Compound, Space group, System, experiment, Method, Remark, Cell volume per atom [Å3/atom]
TiZnGe, "P-6m2, #187", -, -, PBEsol, -, 14.9
La4Pb3SiO4, "I4mm, #107", -, -, MACE-MPA-0 (machine-learned potential), -, 23.1
LaNi4Ga, "Cmmm, #65", -, -, PBEsol, -, 14.3
Rb2InBiBrCl5, "P1, #1", -, -, PET-MAD-S 1.6 (machine-learned potential), -, 35.6
ScZn2SbO6, R3, +3.6% uniaxial strain along [0001], -, MACE-MPA-0 (machine-learned potential), -, 11.7
SbBr3, "P-1, #2", at 2 gigapascals, SbBr3 (P212121) at ambient pressure: volume 34.39 Å³/atom (diffraction), r²SCAN+D3(BJ), -, 31.0
Ti2TaMo3, Cmmm, -1% uniaxial strain along [100], -, HSE06, -, 15.9
RbK2NaBr4, P2/m, -, -, r²SCAN+D3(BJ)-ATM, -, 34.4
Fe2CrCSn, "P4/mmm, #123", -, -, HSE06, doubtful, 14.2
MgAg2GeSSe3, "Cm, #8", -, -, r2SCAN, -, 24.9
ordered Sn0.125Ge0.75Si0.125, "P3m1, #156", at 0.5 gigapascals, -, revTPSS, -, 24.0
Cu7Ga, "Fm-3m, #225", -, -, GFN1-xTB (tight binding), -, 14.4
double perovskite Sr2AlNbO6, -, +4.5% axial strain in the [111] direction, -, PBEsol, -, 12.0
Ti3Mn, "Immm, #71", at 6 gigapascals, -, PBEsol, -, 14.1
PdSiS3, "C2/m, #12", -0.75% axial strain in the [010] direction, -, r²SCAN+rVV10, -, 20.7
Li2PbGeS4, "I-42m, #121", -, -, rev-vdW-DF2, -, 21.5
CuAgAl2O4, "P-6m2, #187", 1/1 SL, -, PET-OMat-S (machine-learned potential), -, 10.8
ordered In0.5Al2.5N2As, "R3, #146", -, -, PBEsol, -, 15.8
NaAu3HfTe4, P-43m, -, -, SevenNet-l3i5 (machine-learned potential), -, 32.6
NbTi3C4, "Cmmm, #65", -, -, SCAN+rVV10, -, 10.4
Ti3Sn, "Pm-3n, #223", -, -, PET-OMat-S (machine-learned potential), -, 18.1
ordered Al1.5Ga0.5CO, "Fmm2, #42", -0.8% axial strain in the [010] direction, -, HISS, -, 11.2
TiS2Br2, "C2/m, #12", -, -, HSE06+D3, -, 24.6
ordered Ba0.5Sr0.5O2, "Cmmm, #65", (100)-plane biaxial strain: -1%, -, MACE-MPA-0 (machine-learned potential), -, 16.0
K3Ag3Sb2, "R-3m, #166", -, -, OFR2, -, 29.8
RuAlCl6, "R-3m, #166", +2% axial strain in the [0001] direction, -, rVV10, not the ground state, 30.4
CsScS2, "R-3m, #166", -, -, LDA, -, 24.0
Ti2NbTe2, "I4/mmm, #139", -, -, r²SCAN+D3(BJ), -, 21.7
HfMo3Zr2C2N4, "Amm2, #38", -, -, PBEsol, -, 11.0
sinoite (Si2N2O), -, (001)-plane biaxial strain: +3%, unstrained Si2N2O (Cmc21): volume 11.70 Å³/atom (diffraction), PBEsol, -, 12.6
KBiSSe, "R3m, #160", -, -, PBEsol, -, 28.1
famatinite (Cu3SbS4), -, (100)-plane biaxial strain: +0.8%, unstrained Cu3SbS4 (I-42m): volume 19.49 Å³/atom (diffraction), PBEsol, -, 19.0